DFT results

| Compound | Symmetry | Functional | Volume [Å³ per atom] | experiment |
|---|---|---|---|---|
| Al₅Ni₂TaTi₂ | P4/mbm, tetragonal | r2SCAN | 15 | - |
| ordered Ba₁.₅Sr₀.₅InGaO₅ | P1, triclinic | MACE-MPA-0 (machine-learned potential) | 16 | - |
| Nb₂VAlO₈ | Cm, monoclinic | PBEsol | 12 | - |
| SnTiPbBaO₆ | Pmmm, orthorhombic | r2SCAN+rVV10 | 13 | - |
| Al₂AgCo | I4̄m2, tetragonal | r2SCAN | 14 | - |
| ordered Zr₀.₅Ti₀.₅Pt₅ | C2/m, monoclinic | PET-OMat-S (machine-learned potential) | 16 | - |
| ordered Zn₀.₂Cd₀.₈S₀.₈Se₀.₂ | P1, triclinic | SevenNet-0+D3(BJ) (machine-learned potential) | 25 | - |
| InAl2As3 | Pmn21 | r2SCAN | 25 | - |
| ordered Cd₀.₂₅Zn₀.₇₅Se₀.₅Te₀.₅ | R3m, rhombohedral | PET-OMat-S (machine-learned potential) | 28 | - |
| Zr5Te4 | I4/m | PBEsol | 24 | volume 24.74 Å³/atom (293 K, diffraction) |
| silver aluminum telluride | Pmn2₁, orthorhombic | SevenNet-0 (machine-learned potential) | 32 | AgAlTe2 (I-42d): volume 29.31 Å³/atom (diffraction) |
| NiRb₂S₂ | Immm, orthorhombic | PET-OMat-S (machine-learned potential) | 25 | - |
| NiBi₂SrBaTe₂O₁₂ | R3, rhombohedral | SevenNet-l3i5 (machine-learned potential) | 14 | - |
| Si₂GeO₆ | C2, monoclinic | MACE-MPA-0 (machine-learned potential) | 14 | - |
| AgCu₂LiBa₄As₄ | Cm, monoclinic | HSE06 | 31 | - |
| Bi₂Au₇AgIn₄Sb₂ | Cm, monoclinic | PET-OMAD-S (machine-learned potential) | 22 | - |
| Ta4WMn5 | P4/mmm | PBEsol | 14 | - |
| NiIrSi | F4̄3m, cubic | r2SCAN | 13 | - |
| ordered Cd₀.₅Mg₀.₂₅Zn₀.₂₅Te | Amm2, orthorhombic | PBEsol | 32 | - |
| Ga₅HfMg₂ | I4/mmm, tetragonal | PET-OMAD-S (machine-learned potential) | 17 | - |
| Fr4CuBr3 | Cmmm | PET-MAD-S 1.6 (machine-learned potential) | 49 | - |
| In₄AgRh₅ | P4/mmm, tetragonal | PBEsol | 16 | - |
| Cu₂Co₅ | C2/m, monoclinic | PBEsol | 11 | - |
| In₆Cu₂CoNi₆ | R3̄, rhombohedral | PBEsol | 15 | - |